PuB6 (Pm-3m): theory against experiment

### Volume
| source | value | notes |
|---|---|---|
| lab | 10.14 Å³/atom | diffraction |
| PBE | 9.9 Å³/atom | calculated |
| r²SCAN | 9.94 Å³/atom | calculated |

### Density
| source | value | notes |
|---|---|---|
| lab | 7.249 g/cm³ | cubic |
| lab | 7.25 g/cm³ | approximate |
| lab | 7.31 g/cm³ | X-ray |
| PBE | 7.4 g/cm³ | calculated |
| r²SCAN | 7.37 g/cm³ | calculated |